Calculated properties

| Compound | Symmetry | Method | Result | lab value |
|---|---|---|---|---|
| NaCl-type lanthanum phosphide | - | r2SCAN | net magnetization 0.00 μB/atom | - |
| CaSb3 | P-1, #2 | r2SCAN with spin-orbit coupling | Eg (r2SCAN+SOC) 0.00 eV | - |
| Mo2Gd2O7 | I41/a, #88 | r2SCAN+U | net magnetization 1.64 μB/atom | Mo2Gd2O7 (cubic pyrochlore, Fd-3m): saturation moment per atom = 1.436 μB (powder, 2.5 K, magnetisation) |
| Zr5Ge3 | P63/mcm, #193 | r2SCAN | shear elastic modulus 80 GPa; Young's modulus 200 GPa | - |
| ditantalum silicide | I4/mcm, #140 | r2SCAN | color coordinate difference a* − b* -1.3 | - |
| ordered ZnTe0.875Se0.125 | F-43m, #216 | HSE06 | bandgap calculated with spin–orbit coupling (SOC) 1.57 eV | - |
| YNa5O4 | Immm, #71 | HSE06 | calculated band gap 3.54 eV | - |
| chalcopyrite SnBeAs2 | - | r2SCAN | density 5.18 g/cm3; ΔE vs. competing phases -73 meV atom⁻¹; cohesive energy (E_coh) 3.45 eV/atom | - |